Crystal; Space group; experimental value; Method; Result
VOCl; Pmmn; volume 16.44 Å³/atom (diffraction); r2SCANh; mean atomic volume 17 A^3/atom
Hg3AsS4Cl; P63mc; -; r²SCAN; cohesive energy 2.26 eV/atom
InTlP2Se6; P-1; volume 26.06 Å³/atom (175 K, diffraction); LAK; mean atomic volume 29 A^3/atom
γ-copper(I) bromide; F-43m; bulk modulus 38.7 GPa; MS2; bulk modulus B0 48 GPa